{"compound": "RbOs2O6", "space_group": "Fd-3m", "method": "revPBE+D3", "Os spin moment [Bohr magnetons]": 0.00}
{"compound": "Cs2Hg3I8", "space_group": "Cm", "method": "rVV10", "volume [Å³/atom]": 45.0, "experiment": "volume = 45.23 Å³/atom (294 K, diffraction)"}
{"compound": "cubic urania", "method": "DFT (PBEsol)", "U spin moment [Bohr magnetons]": 1.64, "experiment": "ordered moment = 1.82 μB (for U, neutron diffraction)"}
{"compound": "zero-dimensional perovskite tetracesium lead hexabromide", "method": "r²SCAN+D4", "unit cell dimension a [Å]": 13.744, "c-axis lattice parameter [Å]": 17.354, "experiment": "a = 13.73, c = 17.32 Å (diffraction)"}
{"compound": "dolomite (calcium magnesium carbonate)", "method": "hybrid DFT (HSE06)", "static dielectric constant ε0": 7.4, "experiment": "static permittivity = 6.8 (dolomite, mean value for natural mineral)"}
{"compound": "perovskite barium zirconium sulfide", "space_group": "Pnma", "system": "lattice parameters and atomic positions from r2SCAN+rVV10", "method": "r²SCANh", "calculated band gap [eV]": 1.87, "experiment": "band gap = 1.88 eV (powder, diffuse reflectance)"}
{"compound": "Zr2Ag", "space_group": "I4/mmm", "method": "DFT (PBEsol)", "volume [Å³/atom]": 20.6, "experiment": "volume = 21.08 Å³/atom (diffraction)"}
{"compound": "lithium azide", "space_group": "C2/m", "method": "r²SCANh", "isotropic shear modulus [GPa]": 16.9, "orientation-averaged Young's modulus [GPa]": 44.3, "orientation-averaged Poisson's ratio": 0.314, "elastic stiffness c11 [GPa]": 73.9, "elastic stiffness c12 [GPa]": 21.3, "elastic stiffness c13 [GPa]": 15.5}
{"compound": "chromium(III) bromide", "space_group": "R-3", "method": "BEEF-vdW", "volume [Å³/atom]": 29.9, "experiment": "volume = 25.74 Å³/atom (diffraction)"}
{"compound": "Heusler Ni2TiSn", "method": "DFT (PBEsol)", "unit cell dimension a [Å]": 6.039, "experiment": "a = 6.089 Å (diffraction)"}
{"compound": "samarium scandate", "space_group": "Pnma", "method": "DFT (PBE)", "unit cell dimension a [Å]": 5.803, "unit-cell edge length b [Å]": 8.034, "c-axis lattice parameter [Å]": 5.545, "experiment": "a = 5.759, b = 7.963, c = 5.528 Å (orthorhombic perovskite, Pnma setting, powder X-ray diffraction, on the paper's own axes)"}
{"compound": "ZrSiO4", "space_group": "I41/amd", "method": "B3LYP", "volume [Å³/atom]": 11.1, "experiment": "volume = 10.97 Å³/atom (diffraction)"}